{"formula": "NiCu2", "sg": "I4/mmm", "xc": "optPBE-vdW", "cell volume per atom [Å³ per atom]": 12}
{"formula": "Ag2HgSnSTe3", "sg": "Cm", "case": "at 6 GPa", "xc": "r2SCAN", "cell volume per atom [Å³ per atom]": 27}
{"formula": "Ba2HfZrP4", "sg": "P2/m", "xc": "BEEF-vdW", "E_f [eV/atom]": -1.2}
{"formula": "ZnB2O4", "sg": "C2/c", "xc": "PBEsol", "directionally averaged hole effective mass (harmonic mean) [mₑ]": 1.699, "modulus of rigidity (Hill average) [GPa]": 62.84, "Hill Young's modulus EH [GPa]": 160.8, "transverse acoustic velocity vT in polycrystalline form [km s⁻¹]": 3.752, "θD from elastic constants [K]": 621.6}
{"formula": "CaRhAg", "sg": "Imma", "xc": "PBEsol+DMFT", "largest paramagnetic-state d-shell local moment at long times [μB]": 0.135, "maximum equal-time d-shell moment [μB]": 1.083, "quasiparticle mass enhancement": 1.189}
{"formula": "SeO2", "sg": "Fdd2", "xc": "r2SCAN", "cell volume per atom [Å³ per atom]": 14, "observed": "SeO2 (P42/mbc): volume 14.75 Å³/atom (286 K, diffraction)"}
{"formula": "ordered Sn0.4Si0.2Ge0.4", "sg": "R3m", "case": "under an applied pressure of 2 GPa", "xc": "r2SCAN+SOC", "theoretical bandgap [eV]": 0.0}
{"formula": "BaAu2", "sg": "P6/mmm", "xc": "r2SCAN+SOC", "cell volume per atom [Å³ per atom]": 28, "observed": "volume 27.44 Å³/atom (diffraction)"}